Cu3GeS4 in I-42m; hybrid DFT (HSE06); volume per atom: 18.3 A^3/atom; vs lab value: Cu3GeS4 (C2/c): volume 28.57 Å³/atom (296 K, diffraction)
Ag5 Al1 in P-62m; DFT-PBEsol; volume per atom: 16.3 A^3/atom
La2N in P-3m1; SevenNet-l3i5 (machine-learned potential) (remark: doubtful: it relaxed to a cell whose proportions differ from the given one's by over 8%); volume per atom: 25.6 A^3/atom
L12 Pt3Ag in Pm-3m, +0.8% uniaxial strain along [001]; PET-OMat-S (machine-learned potential); volume per atom: 16.0 A^3/atom; vs lab value: unstrained Pt3Ag (Pm-3m): volume 14.83 Å³/atom (diffraction)